{"compound": "Ga2AlAs3", "space_group": "P3m1, #156", "system": "+0.8% biaxial strain in the (0001) plane", "method": "GW (G0W0@PBE)", "calculated smallest valence-to-conduction band gap at the same k-point [eV]": 1.035}
{"compound": "Sc2AlB3N6", "space_group": "P3m1, #156", "method": "r²SCAN+rVV10", "average DOS within approximately ±0.4 eV of the Fermi level [states/eV per atom]": 0.319}
{"compound": "KAu3S2", "space_group": "C2/m, #12", "system": "+1.5% uniaxial strain along [001]", "method": "revPBE+D3(BJ)", "calculated smallest valence-to-conduction band gap at the same k-point [eV]": 1.330}
{"compound": "GeP", "system": "sheet, +2.4% biaxial strain in its plane", "method": "PW91", "ionisation energy [eV]": 5.6}
{"compound": "MnBi", "space_group": "P63/mmc", "system": "+2.4% biaxial strain in the (0001) plane", "method": "PBEsol", "remark": "doubtful", "strain-induced change in total energy [meV atom⁻¹]": 9.100}
{"compound": "SnGe2Si5", "space_group": "R3m, #160", "method": "LAK", "calculated band gap E_g [eV]": 0.6}
{"compound": "zinc-blende indium phosphide", "experiment": "bulk modulus = 71 GPa (from measured elastic constants)", "method": "PET-OMat-S+D3(BJ) (machine-learned potential)", "incompressibility [GPa]": 64}
{"compound": "Re3N2S3", "space_group": "P-62m", "method": "PBE", "average DOS within approximately ±0.2 eV of the Fermi level [states/eV per atom]": 0.646}
{"compound": "GeTiO3", "space_group": "P4mm, #99", "method": "PBEsol", "remark": "doubtful", "unit-cell parameter c [angstrom]": 4.464}
{"compound": "niobium", "space_group": "Im-3m, #229", "experiment": "volume = 17.98 Å³/atom (diffraction)", "method": "PBEsol", "atomic volume [A^3/atom]": 17}
{"compound": "rhombohedral graphite (carbon)", "system": "started as R-3m (form 1)", "method": "r²SCAN+rVV10", "structural energy difference relative to the P63/mmc form [meV atom⁻¹]": 0.27}
{"compound": "cubic barium titanate", "space_group": "Pm-3m, #221", "system": "started as Pmmm", "experiment": "volume = 13.14 Å³/atom (298 K, diffraction)", "method": "r²SCAN+rVV10", "atomic volume [A^3/atom]": 13}
{"compound": "rutile GeO2", "space_group": "P42/mnm", "experiment": "volume = 9.26 Å³/atom (diffraction)", "method": "BLYP", "atomic volume [A^3/atom]": 10}
{"compound": "Sb2Ga3As5", "space_group": "Cm, #8", "method": "PBE", "remark": "doubtful: the cells may differ in a second way, such as a distortion that only some of them made, so their differences needn't come from the stated change", "crystal density [g cm⁻³]": 5.292, "⟨d_NN⟩ [angstrom]": 2.562, "a-axis lattice constant [angstrom]": 6.945, "b-axis lattice constant [angstrom]": 4.044, "unit-cell parameter c [angstrom]": 18.50, "∠(a, c) of the conventional cell [°]": 92.10}
{"compound": "Li2RuAl", "space_group": "F-43m, #216", "method": "PBE", "lowest optical phonon frequency at Γ (imaginary shown as negative) [cm-1]": 243.6}
{"compound": "Ta2Al3C4", "space_group": "P6_3/mmc, #194", "method": "LAK", "average DOS within approximately ±0.4 eV of the Fermi level [states/eV per atom]": 0.120}